Computed values

GGA-PBEsol gives Y6ScInN8 (C2/m) (+2% biaxial strain in the (001) plane) a volume of 14 Å3/atom. MACE-MPA-0 (machine-learned potential) gives hexagonal MoIrSi (P-62m) a volume of 14 Å3/atom. GGA-PBEsol gives TcAuF6 (R-3) (remark: doubtful: two programs disagree under PBEsol) a volume of 15 Å3/atom. r2SCAN+SOC gives tetragonal InPd6Te (P4/mmm) (under uniaxial strain of -1% in the [110] direction) a volume of 16 Å3/atom. r²SCAN predicts that orthorhombic Zr2Ti4GeAs2 (Amm2) (pressure: 3 GPa) has a volume of 17 Å3/atom. r²SCAN gives orthorhombic copper germanium selenide (Cmc21) ((010)-plane biaxial strain: -1%) a volume of 21 Å3/atom. In the lab, unstrained Cu2GeSe3 (Cc) shows a volume of 21.48 Å³/atom (293 K, diffraction). rev-vdW-DF2 gives hexagonal MoReS2Te2 (P-6m2) a volume of 22 Å3/atom. MACE-MPA-0 (machine-learned potential) predicts that BeCu2PbSe4 (Fmm2) has a volume of 23 Å3/atom. GGA-PBEsol predicts that BaSrMgGa2Bi4 (Cm) has a volume of 30 Å3/atom. PET-OMat-S+D3(BJ) (machine-learned potential) gives rhombohedral carbon dioxide (R-3m) (pressure: 0.5 GPa) a volume of 14 Å3/atom. Experiment gives CO2 (Pa-3) at ambient pressure a volume of 14.82 Å³/atom (150 K, diffraction). r²SCAN predicts that trigonal In4Ga2P5As (P3m1) has a volume of 24 Å3/atom. r2SCAN+D3(BJ) predicts that hexagonal Ba2SrBr6 (P-62m) has a volume of 32 Å3/atom.